With PBE0@PBE, we obtain for layered alpha-AlLiO2 (11-20) (7.0 Å thick) a theoretical Eg^dir of 5.661 eV.
With PET-OMat-S (machine-learned potential), we obtain for Fe substituting for In (next to 2 As, 1 P and 1 Sb) in In6SbAs2P3 (P31m) (1 in 18) a substitution energy of 1.4 eV.
Calculations on δ-Ni2Si with PET-OMat-S (machine-learned potential) yield a volume of 11 Å^3/atom. In the lab, Ni2Si (Pnma) shows a volume of 10.92 Å³/atom (diffraction).
Calculations on Ti2Ni2GeSi (Pmn21) with PBE yield a volume of 14 Å^3/atom.
Calculations on Pb3SeTe2 (10-10) (No. 164) (11.6 Å thick) with PBEsol yield an avg. NN distance rNN of 3.002 Å, a film thickness (nucleus to nucleus) of 10.51 Å and a shortest interatomic distance of 2.858 Å.
Calculations on ordered WSi1.5Ge0.5 (No. 38) with LDA (remark: doubtful: it includes the strain energy of another functional's geometry) yield a heat of formation of -0.3 eV atom⁻¹.
Calculations on In substituting for Sn (site 2 of 3) in MgSnO2 (Pm) (1 in 6) with vdW-DF2 yield a cell spin magnetic moment of 0.905 μB and a max. atomic spin moment ms of 0.264 μB.
Calculations on ordered ZnS0.75Te0.25 (11-20) (No. 156) (5.9 Å thick) with PBEsol yield an electron affinity χ of 3.5 eV.
Calculations on Ru2CrLi (110) (No. 225) (8.2 Å thick) with r²SCAN (remark: doubtful) yield a work function of 3.8 eV.
With GFN1-xTB (tight binding), we obtain for ordered GaP0.75As0.125Sb0.125 (No. 8) a K0 of 65 GPa.
Calculations on NbTiN2 (001) (No. 141) (8.6 Å thick) with PBEsol yield a theoretical bandgap of 0.0 eV.
Calculations on a thin (010)-oriented layer of Zn2MgS3 (film thickness ~12 Å, {110}-oriented with respect to the parent cubic axes, Te in place of the outermost S) with PBE0@PBE yield a theoretical Eg^dir of 2.782 eV.
With AM05, we obtain for a neutral B vacancy (next to 2 As and 2 P) in B3P2As (I-4m2) (30-atom cell, from the pure elements) (remark: doubtful: it includes the strain energy of another functional's geometry) an energy of formation of 3.1 eV.
Calculations on NiCo2Fe3 (010) (No. 65) (11.7 Å thick) with PBE yield a density of states N(E) averaged over approximately EF ± 0.2 eV of 0.983 states/eV per atom, a spin polarization around the Fermi energy of -69.00 % and a max. atomic spin moment ms of 2.930 μB.
Calculations on SnSrS3 (010) (No. 62) (7.7 Å thick) with LDA yield an ionization energy of 5.7 eV.
Calculations on BiPbRh (010) (No. 46) (13.4 Å thick) with PET-OMAD-S (machine-learned potential) yield a surface energy σ of 0.5 J/m^2.
Calculations on Co-site Fe (Fe(Co)) in Co2Hf (No. 227) (1 in every 16 substituted) with RPBE (remark: doubtful: it includes the strain energy of another functional's geometry) yield a substitution energy of -0.1 eV.
With LDA, we obtain for rock-salt CaSe (001) (No. 225) (5.9 Å thick) a theoretical Eg^dir of 2.352 eV. Measurements on bulk CaSe (NaCl type, Fm-3m) find a smallest direct gap of 4.9 eV (single crystal, 2 K, direct gap at X point).
Calculations on a neutral Hf-on-Zr antisite (site 2 of 2) in HfZr3O8 (I-42m) (24-atom cell) with PBEsol yield an avg. 1NN radial relaxation around the defect (+ outward, − inward) of -0.016 Å and a largest displacement magnitude among host-lattice atoms of 0.017 Å.
With r²SCAN, we obtain for Ga substituting for Si (next to 3 Nb, 5 Si and 2 W) in NbW2MoSi8 (Cmmm) (12.5% Ga) a density of states N(E) averaged over approximately EF ± 0.4 eV of 0.288 states/eV per atom.
With PBEsol, we obtain for ordered AlP0.6Sb0.4 (No. 119) a heat of formation of -0.3 eV atom⁻¹.
With GFN1-xTB (tight binding), we obtain for ordered Al0.5In0.25Ga0.25P0.75As0.25 (No. 8) a highest Gamma-point phonon wavenumber of the calculated cell of 422.2 cm⁻¹.
Calculations on hcp Zn with PET-OMAD-S (machine-learned potential) yield a polycrystalline shear modulus in the Voigt-Reuss-Hill approximation of 27.57 GPa, a Hill-averaged Young's modulus of 74.20 GPa, a C11 of 155.1 GPa, a C12 of 70.57 GPa, a C13 of 65.43 GPa and a C33 of 74.41 GPa. In the lab, Zn (P63/mmc) shows a shear modulus of 40 GPa (hcp), a Young's modulus of 104.5 GPa (298 K, commercially pure), a C11 of 163.7 GPa (single crystal, 300 K), a C12 of 34.2 GPa (single crystal, 298 K, adiabatic), a C13 of 50.1 GPa (hcp, single crystal, 298 K) and a C33 of 61 GPa (single crystal, 298 K, adiabatic).
With PBE+D3(BJ), we obtain for a two-dimensional crystal of ordered Zr0.5Ti0.5PCl (No. 25) (1-layer slab) (remark: doubtful) a work function of 5.5 eV.